Simulation summary

We ran DFT-PBEsol on ZnSe and found that its volume is 22.3 Å³ per atom. As measured, ZnSe (F-43m) has a volume of 22.55 Å³/atom (diffraction).
When Na$_2$MnCl$_4$ in Pbam, No. 55 (spins antiparallel between neighbouring (010) planes) is calculated with DFT-PBE, the volume is 23.1 Å³ per atom. As measured, Na2MnCl4 (Pbam) has a volume of 22.66 Å³/atom (diffraction).
When Fe$_2$Pt$_3$Ni$_3$ in P4mm, No. 99 ((001) in-plane biaxial strain of -1%) is calculated with DFT-PBEsol, the volume is 12.5 Å³ per atom.
When anatase-type ZrO$_2$ is calculated with WC, the volume is 14.2 Å³ per atom. As measured, ZrO2 (P21/c) has a volume of 11.73 Å³/atom (298 K, diffraction).
When FeMo2 in P-3m1 (P-3m1 order with 50% unlike pairs) is calculated with MS2, the volume is 14.3 Å³ per atom.
When Nb2AsP in Cc (+0.8% biaxial strain in the (001) plane) is calculated with DFT-PBEsol, the volume is 16.4 Å³ per atom.
When dhcp Au (under uniaxial strain of +1.5% in the [0001] direction) is calculated with vdW-DF-cx, the volume is 17.2 Å³ per atom. In the lab, unstrained Au (Fm-3m) shows a volume of 16.96 Å³/atom (diffraction).
We ran PET-OMat-S (machine-learned potential) on TiMnSi2 in P21 and found that its volume is 13.4 Å³ per atom.
When BiInS2Te in Imm2 (at 1 GPa) is calculated with r²SCAN+D4, the volume is 30.7 Å³ per atom.
We ran r²SCAN+D3(BJ) on AsTe in P63/mmc (started as wurtzite) and found that its volume is 30.9 Å³ per atom.
When BiRuV$_2$O$_6$ in R3, No. 146 is calculated with DFT-PBEsol (remark: not the ground state), the volume is 10.9 Å³ per atom.
We ran DFT-PBE on YSc$_2$In$_2$N$_5$ in R3m, No. 160 ((0001) in-plane biaxial strain of -3%) and found that its volume is 12.2 Å³ per atom.
When cubic BAs in F-43m is calculated with DFT (LDA), the volume is 13.2 Å³ per atom. Measurements on it find a volume of 13.63 Å³/atom (diffraction).
We ran DFT-PBEsol on Cs$_3$Mn$_2$CrF$_{12}$ in Amm2, No. 38 and found that its volume is 17.1 Å³ per atom.
We ran SevenNet-0 (machine-learned potential) on ScGa$_2$AlN$_4$ in P-42m, No. 111 (4 GPa) and found that its volume is 11.9 Å³ per atom.
When TiTaAl$_6$ in P4/mmm, No. 123 ((001) in-plane biaxial strain of +1%) is calculated with PET-MAD-S 1.6 (machine-learned potential), the volume is 15.9 Å³ per atom.
When CsRbNiF$_6$ in F-43m, No. 216 is calculated with MACE-MPA-0 (machine-learned potential), the volume is 19.5 Å³ per atom.
When Sr$_2$PbTiO$_6$ in P4mm, No. 99 (under uniaxial strain of -0.5% in the [100] direction) is calculated with PET-MAD-S 1.6 (machine-learned potential), the volume is 13.9 Å³ per atom.
When NdFe4Sn2 in I4/mcm is calculated with DFT-PBE, the volume is 17.8 Å³ per atom.
We ran LAK on Mn$_3$Sn in P6$_3$/mmc, No. 194 (spins antiparallel between neighbouring (0001) planes) and found that its volume is 18.3 Å³ per atom.
When Ni$_3$Sn$_2$Bi$_2$ in Cm, No. 8 is calculated with DFT-PBEsol, the volume is 18.9 Å³ per atom.
We ran DFT (r2SCAN) on face-centered cubic Ru (4 GPa) and found that its volume is 13.5 Å³ per atom. Experimentally, Ru (P63/mmc) at ambient pressure has a volume of 13.57 Å³/atom (diffraction).
We ran DFT-PBE on GeZn$_3$O$_4$ in P3m1, No. 156 and found that its volume is 13.4 Å³ per atom.
We ran MACE-MPA-0 (machine-learned potential) on MnFeCo in P3m1 (+2.4% uniaxial strain along [11-20]) and found that its volume is 10.9 Å³ per atom.